According to r2SCAN meta-GGA, intermetallic NbV₂W₉ (Immm) has a lattice parameter a of 4.453 Å, a b lattice parameter of 6.298 Å, a c lattice constant of 13.35 Å, a density ρ of 16.41 g/cm³, a mean NN distance of 2.700 Å and a minimum first-shell distance around W of 2.684 Å.
According to r2SCAN meta-GGA, TiTa7 (P4/mmm) (-1% uniaxial strain along [001]) has a lattice parameter a of 4.694 Å, a c lattice constant of 6.513 Å, a density ρ of 15.21 g/cm³, a mean NN distance of 2.854 Å, a minimum first-shell distance around Ti of 2.862 Å and a maximum first-shell bond length around titanium of 2.862 Å.
According to vdW-DF-C09, HfIr5Al4 (P4/mmm) has a DOS near EF (about ±0.2 eV) of 0.223 states/eV per atom.
According to DFT (PBEsol), the gallium lutetium oxide GaLuO₃ (R3m) (at the lattice parameters of GaInO₃) has a hole effective mass (harmonic mean over directions) of 1.859 m0.
At the HSE06 hybrid DFT level, intermetallic YCoIn (C2/m) (remark: doubtful: it relaxed to a cell whose proportions differ from the given one's by over 8%) shows a DOS near EF (about ±0.2 eV) of 0.469 states/eV per atom, a Hill shear modulus of 37.83 GPa, a Young's modulus (Voigt–Reuss–Hill average) of 97.31 GPa, a νH of 0.286, an aggregate compressional wave velocity VP of 4.196 km s⁻¹ and a transverse sound velocity vt of the polycrystalline aggregate of 2.297 km s⁻¹.
According to HSE06 hybrid DFT, the aluminum palladium telluride AlPd₆Te (P4/mmm) (at the lattice parameters of ScPd₆Te) has a C33 of 165.2 GPa, a C44 of 38.09 GPa, a νH of 0.366, an aggregate compressional wave velocity VP of 4.163 km s⁻¹, a transverse sound velocity vt of the polycrystalline aggregate of 1.915 km s⁻¹ and an elastic-constant Debye temperature TD of 254.4 K.
According to r2SCAN meta-GGA, Pt2Cu3Ga2 (R3m) (+3% uniaxial strain along [0001]) has a lattice parameter a of 2.759 Å, a c lattice constant of 44.59 Å, a density ρ of 12.21 g/cm³, a mean NN distance of 2.635 Å, a minimum first-shell distance around Ga of 2.604 Å and a maximum first-shell bond length around gallium of 2.759 Å.
At the PET-OMat-S+D3(BJ) (machine-learned potential) level, γ-selenium(IV) oxide (Pmc2₁) (-3% biaxial strain parallel to (001)) shows a V/N of 14.2 Å3/atom. When unstrained SeO2 (P42/mbc) is measured, the volume is 14.58 Å³/atom (139 K, diffraction).
According to EAM (force field), intermetallic Ag₇Al (I4/mmm) (remark: without LO-TO splitting) has a highest Γ-point phonon frequency of 223 cm⁻¹.
At the r2SCAN meta-GGA level, the yttrium indium gallium nitride YIn₂Ga₂N₅ (Immm) shows a density ρ of 7.425 g/cm³, a mean NN distance of 2.199 Å, a lattice parameter a of 3.177 Å, a b lattice parameter of 4.671 Å, a c lattice constant of 15.91 Å and an avg. NN distance at the Y site (6 neighbors) of 2.367 Å.
According to MACE-MPA-0 (machine-learned potential), TiNi6P (P4/mmm) has an enthalpy of formation of -0.36 eV per atom.
According to r2SCAN meta-GGA, tetragonal tungsten(VI) oxide (P4/ncc) (-0.75% [001] uniaxial strain) has an optical transition energy (median) of 5.094 eV, an energy difference ΔE with respect to the unstrained lattice of 0.521 meV/atom and an applied uniaxial stress (σ > 0 for tension) of -1.379 GPa.
According to PET-OMat-S (machine-learned potential), intermetallic Ba₂RhPdSn₄ (Amm2) has a V/N of 27.9 Å3/atom.
At the LAK level, the strontium hafnium platinum oxide Sr₂HfPtO₆ (Fm-3m) (under an applied pressure of 10 GPa) shows a hole effective mass (harmonic mean over directions) of 1.619 m0.
At the r2SCAN meta-GGA level, intermetallic Sc₃VRu₄ (R-3m) (-1.5% biaxial strain parallel to (0001)) shows a DOS near EF (about ±0.2 eV) of 0.511 states/eV per atom, an energy difference ΔE with respect to the unstrained lattice of 6.084 meV/atom and an average in-plane stress (σxx + σyy)/2 (tensile > 0) of -4.165 GPa.
At the PBEsol+DMFT level, the niobium titanium chromium nitride Nb₂TiCrN₄ (Imma) shows a largest persistent d-electron local moment in the paramagnet of 2.342 μB and a max. d-shell μ_inst of 2.698 μB.
At the v2-sregTM level, intermetallic TiTaNbMo₆ (P312) (+0.75% biaxial strain parallel to (0001)) shows a DOS near EF (about ±0.2 eV) of 0.740 states/eV per atom.
According to r2SCAN+rVV10, the lithium manganese bismuth oxide LiMnBiO (Pmma) (remark: doubtful: it includes the strain energy of another functional's geometry) has an enthalpy of formation of -1.18 eV per atom.
At the PET-MAD-S 1.6 (machine-learned potential) level, BaLuTe₂H (P4/mmm) shows a C44 of 19.98 GPa, a νH of 0.219, an aggregate compressional wave velocity VP of 3.547 km s⁻¹, a transverse sound velocity vt of the polycrystalline aggregate of 2.127 km s⁻¹ and an elastic-constant Debye temperature TD of 225.7 K.
According to DFT (PBEsol), ordered Zr₂AuZn₀.₇₅Hg₀.₂₅ (Immm) has a lattice parameter a of 6.034 Å, a b lattice parameter of 8.273 Å, a c lattice constant of 11.97 Å, a density ρ of 10.64 g/cm³ and a mean NN distance of 2.929 Å.
According to r2SCAN+rVV10, Ru4Rh2NiAl7 (C2/m) has a DOS near EF (about ±0.4 eV) of 0.287 states/eV per atom.
According to r2SCAN+D3(BJ), C₆H₄F₈N₂O₆ (P-1) (-0.8% biaxial strain parallel to (100)) has a V/N of 10.4 Å3/atom. When unstrained C6H4F8N2O6 (P-1) is measured, the volume is 11.69 Å³/atom (293 K, diffraction).
At the MACE-MPA-0 (machine-learned potential) level, intermetallic TaWFe₂Co₈ (P-4m2) shows an enthalpy of formation of -0.02 eV per atom.
At the RS-DDH level, C2H4O2SSe (Pc) (at 3 GPa) shows a computed Eg (direct) of 5.380 eV.